In experiments on SrRuO3 (Pnma), the volume is 12.08 Å³/atom (diffraction). When tetragonal perovskite monostrontium ruthenate (I4/mcm, No. 140) is calculated with MACE-MPA-0 (machine-learned potential), the cell volume per atom is 12.6 A^3/atom. We ran EAM (force field) on TiMoCo (Ima2, No. 46) and found that its cell volume per atom is 14.8 A^3/atom. When Be5Hf (P6/mmm, No. 191) is calculated with PET-OMAD-S (machine-learned potential), the cell volume per atom is 10.1 A^3/atom. When Sn3ZnO4 (Pmm2) is calculated with r²SCAN+D3(BJ), the cell volume per atom is 17.0 A^3/atom. Experimentally, WSi2 (I4/mmm) has a volume of 13.48 Å³/atom (diffraction). When tetragonal tungsten silicide is calculated with MACE-MPA-0 (machine-learned potential), the cell volume per atom is 13.5 A^3/atom. We ran DFT (LDA) on InAlO3 (C2/m, No. 12) and found that its cell volume per atom is 10.6 A^3/atom. When Mg2HfGeO6 (Cm, No. 8) is calculated with DFT-PBEsol, the cell volume per atom is 10.9 A^3/atom. We ran PET-OMat-S (machine-learned potential) on ZnCd3Se2S2 (Pm, No. 6) and found that its cell volume per atom is 26.3 A^3/atom. We ran Stillinger-Weber (force field) on Cd5S4Te (I-4m2, No. 119) and found that its cell volume per atom is 26.5 A^3/atom. When Mo3NiB3 (Cmcm, No. 63) is calculated with DFT-r2SCAN, the cell volume per atom is 10.2 A^3/atom. We ran GFN1-xTB (tight binding) on Si2GeC (P3m1, No. 156) and found that its cell volume per atom is 16.6 A^3/atom. Measurements on LaNbO4 (C2/c) find a volume of 13.95 Å³/atom (diffraction). When scheelite lanthanum orthoniobate is calculated with MACE-MPA-0 (machine-learned potential), the cell volume per atom is 14.5 A^3/atom.